Computed values

crystal; space group; system; observed; functional; volume [Å³/atom]
Ga₅In₃S₃Se₅; No. 156; -; -; rev-vdW-DF2; 25.5
CaSn₄Zn; No. 71; -; -; DFT-PBEsol; 25.3
AlMoN₃Zr; No. 107; -; -; DFT-PBEsol; 10.1
CdSeTe₂Zn₂; No. 156; -; -; DFT-r2SCAN; 28.7
AlCaCuSe₃; No. 8; -; -; AM05; 25.6
CuIrMo₄TaW; No. 25; (010)-plane biaxial strain: +1%; -; DFT-r2SCAN; 15.6
Na₂PtS₂; No. 71; -; -; DFT-PBEsol; 19.7
CSbSc₆; No. 148; -; -; DFT-PBEsol; 20.5
Cd₂Se₃Sn₂Te; No. 12; -; -; DFT-PBEsol; 25.5
Lu4ScAl5; P4/mmm; -; -; PET-OMat-S (machine-learned potential); 21.3
ZnWSe4; P21212; -; -; DFT-PBEsol; 22.0
V5Cr3; P4/mmm; -1% uniaxial strain along [110]; -; DFT-r2SCAN; 12.4
cubic inverse perovskite Ca₃GeO; -; under 1 GPa pressure; Ca3GeO (Pm-3m) at ambient pressure: volume = 21.14 Å³/atom (diffraction); PBEsol+D3(BJ); 19.3
C2P4O4Se3; C2/c; -; -; r2SCAN+D4; 19.6
AgAlCd₂Te₄; No. 121; -; -; DFT-r2SCAN; 32.8
ilmenite-type zinc metasilicate; No. 148; -; ZnSiO3 (C2/c): volume = 11.05 Å³/atom (diffraction); SOGGA; 9.0
Au₂LaLiZn₂; No. 12; -; -; HISS; 20.1
AgI₆Na; No. 2; (001)-plane biaxial strain: +1.5%; -; DFT-r2SCAN; 45.0
zinc telluride (ZnTe); No. 186; (0001)-plane biaxial strain: +1%; unstrained ZnTe (F-43m): volume = 28.08 Å³/atom (diffraction); DFT-PBEsol; 28.1
Mo₂Nb₄W₃; No. 164; -; -; DFT-r2SCAN; 16.7
Ge₅Se₂Sn₃Te₆; No. 8; -; -; DFT-PBEsol; 26.8
FePd₇; No. 225; (110)-plane biaxial strain: +1.5%; -; MEAM (force field); 14.7
TaNbN2; Imm2; +0.8% biaxial strain in the (001) plane; -; PET-MAD-S 1.6 (machine-learned potential); 10.9
MgC2; C2/m; -; -; DFT-PBEsol; 11.9